Computed values

compound, symmetry, experimental value, theory, mean atomic volume [Å³ per atom]
ordered Rb0.75Na0.25Pb, #63, -, r2SCAN meta-GGA, 41.9
LaGeSe3, #14, -, r²SCAN+rVV10, 26.6
Na4Pm3YS8, #166, -, r2SCAN meta-GGA, 23.7
Cs2KInI4, #10, -, r²SCAN+rVV10, 48.8
C18H10Cl8CuF4N2S2, #2, "volume = 14.81 Å³/atom (293 K, diffraction)", r²SCAN+rVV10, 13.9
Mg5InSn2, #71, -, r2SCAN meta-GGA, 23.8
Na2MgHf2S6, #12, -, r2SCAN meta-GGA, 21.7
KNaTlCl3, #11, -, r²SCAN+rVV10, 31.7
NaEuP2S6, #2, -, r2SCAN meta-GGA, 23.7
Ag3Br3F, Cmcm, -, r²SCAN+rVV10, 22.7
La4NiRu2, #43, -, r2SCAN meta-GGA, 25.6
Cs2CdH4, #62, -, r2SCAN meta-GGA, 23.5
TlNiRu2O8, #12, -, r²SCAN+U, 15.5
Cu2ZrTe2S, #12, -, r2SCAN meta-GGA, 24.1
K3LaNd2Te6, #12, -, r²SCAN+rVV10, 37.4
Cs3NaRe6(CN)6S8, #53, -, r2SCAN meta-GGA, 22.6
NaYSn2Br8, P2/m, -, r²SCAN+rVV10, 33.0
Ca4PdAg, #15, -, r2SCAN meta-GGA, 30.3
B2 CoAl, Pm-3m, -, r2SCAN meta-GGA, 11.4
W2CrB2, #127, -, r2SCAN meta-GGA, 10.6
Nd3CoAlS7, #173, -, r2SCAN meta-GGA, 21.9
Fr2Li2HfTe4, #21, -, r²SCAN+rVV10, 38.0
Ta2Fe3Ru, #194, -, r2SCAN meta-GGA, 13.9
ScNi8, I4/mmm, -, r2SCAN meta-GGA, 11.4
Eu3ThAl8, #160, -, r2SCAN meta-GGA, 21.5
Y2Rh, #62, -, r2SCAN meta-GGA, 24.5
Ba6MgAu3, #11, -, r2SCAN meta-GGA, 44.5
Rb2InAt6O18, #148, -, r2SCAN meta-GGA, 15.8
Ba2Zn4Ga3Al, P-4m2, -, r2SCAN meta-GGA, 22.0
Mg2InN, #166, -, r2SCAN meta-GGA, 16.9
Ti2Fe4Ga3, #164, -, r2SCAN meta-GGA, 13.1
MnPt5Se, P4/mmm, -, r2SCAN meta-GGA, 16.2